zinc-blende gallium nitride (F-43m, cubic), (110) in-plane biaxial strain of +2.4% by DFT-PBEsol -> mean atomic volume 11.8 Å³ per atom; vs observed: unstrained GaN (P63mc): volume 11.52 Å³/atom (diffraction)
Hg2AsI (R3m, rhombohedral) by PBE+D3(BJ) -> mean atomic volume 34.0 Å³ per atom